Calculated properties

Formula	Space group	Case	Functional	Remark	Result	experiment
ScGaO3	R-3	-	SevenNet-l3i5 (machine-learned potential)	-	volume 11.0 Å³ per atom	-
Be2AlGa3O8	Pm	-	GGA-PBE	-	mean distance from Ga to its 4 nearest neighbours 1.855 Å; mean distance from Al to its 4 nearest neighbours 1.793 Å	-
ThOSe	P4/nmm	(100) surface, 6.0 Å film	HSE	-	ionization potential 5.17 eV	-
tetragonal tungsten disilicide	-	Ge-on-Si substitution (Ge(Si)), 1 in 18	revPBE	-	density of states within about 0.4 eV of the Fermi level 0.141 states/eV per atom	-
HgMgZnSe3	P1	-	RPBE	-	volume 28.5 Å³ per atom	-
TiMo	Cmmm	-	r²SCAN	-	density of states within about 0.2 eV of the Fermi level 1.125 states/eV per atom; mean Fermi velocity 4.563 10⁵ m/s	-
L21 ZrCu2Al (110) surface	-	8.7 Å film	DFT-LDA	doubtful: it includes the strain energy of another functional's geometry	surface energy 2.26 J/m²	-
MnFe2Al	R-3m	neutral Al monovacancy (V(Al)), 32-atom cell, from the pure elements	DFT-LDA	doubtful	formation energy 3.88 eV	-
GaAl3Sb2As2	Pm	neutral Al vacancy (site 3 of 3), 32-atom cell	PBEsol+D3	doubtful: the moment doesn't fit the electron count, so bands are partly filled on this k-mesh	net spin moment of the cell 0.897 μB; largest spin moment on one atom 0.144 μB	-
FeMnSSe	R3m	(11-20) surface, 3.5 Å film	HSE	-	largest spin moment on one atom 4.063 μB	-
tin diselenide	-	2D sheet, under +0.5% of biaxial strain in its plane	PBE+D3(BJ)	-	ionization potential 6.12 eV	-
NbAs	I41md	Si substituting for As, 1 in 18	GGA-PBEsol	-	calculated gap between filled and empty levels 0.000 eV	-
Al4P3As	Amm2	-	MACE-MPA-0 (machine-learned potential)	-	shear modulus (Hill average) 42.40 GPa; Young's modulus (Hill average) 110.7 GPa; highest zone-centre vibration of the computed cell 405.3 cm⁻¹; Poisson's ratio (Hill average) 0.305; Vickers hardness (empirical estimate) 6.402 GPa; longitudinal speed of sound in a polycrystal 7.493 km/s	-
CsCd4As3 (11-20) surface	R-3m	4.5 Å film	r²SCAN	-	mean distance to the nearest neighbour 2.731 Å; distance between the film's outermost nuclei 3.839 Å; shortest distance between two atoms 2.543 Å	-
GaAl2N3	Cmc21	In-on-Ga substitution (In(Ga)), 1 in 4	GGA-PBE	doubtful	calculated widest gap near the Fermi level 2.545 eV	GaAl2N3 (alloy, P63mc): band gap 4.87 eV (film, optical transmittance and reflectance)
LuLaTe6	Amm2	2D sheet, 1 layer	PBE+D3(BJ)	doubtful	work function 4.86 eV	-